Q: What does r2SCAN meta-GGA give for cubic ordered Sn0.5Si0.5O2 (space group F-43m, cubic) (P = 5 GPa)?
A: The mean atomic volume is 21.3 Å³/atom.

Task: estimate the DFT-LDA result for defect chalcopyrite CdIn2Te4.
Answer: mean atomic volume 32.9 Å³/atom
As measured, it has a volume of 34.10 Å³/atom (diffraction).

Q: What does DFT (PBEsol) give for cubic BaZn (space group Pm-3m, cubic)?
A: The mean atomic volume is 31.8 Å³/atom.

Q: What does revPBE give for monoclinic Ga2Al2SnO8 (space group C2/m, monoclinic)?
A: The mean atomic volume is 11.7 Å³/atom.

Q: What does PBE+D3(BJ) give for VNb3S4Se4 (space group P-3m1)?
A: The mean atomic volume is 19.0 Å³/atom.

Task: estimate the PET-OMat-S (machine-learned potential) result for tetragonal InGaO3 (space group I4/mcm, tetragonal) (P = 2.5 GPa).
Answer: mean atomic volume 11.1 Å³/atom
In the lab, InGaO3 (P63/mmc) at ambient pressure shows a volume of 11.42 Å³/atom (diffraction).

Q: What does DFT (PBEsol) give for LiBiHfTiO6 (space group F-43m) (at 12 GPa)?
A: The mean atomic volume is 11.6 Å³/atom.

Task: estimate the EAM (force field) result for hexagonal AgNiAl2 (space group P-6m2, hexagonal) (remark: doubtful: it relaxed to a cell whose proportions differ from the given one's by over 8%).
Answer: mean atomic volume 15.4 Å³/atom